DFT results

When Ru3Si2 in P-3m1 is calculated with DFT (r2SCAN), the volume per atom is 14 A^3/atom.
When rhombohedral perovskite LaAlO$_3$ ((10$\bar{1}$0) in-plane biaxial strain of +0.8%) is calculated with hybrid DFT (HSE06), the calculated minimum direct band gap is 5.166 eV. As measured, unstrained LaAlO3 (R-3c) has a band gap of 5.6 eV (single crystal, optical measurement).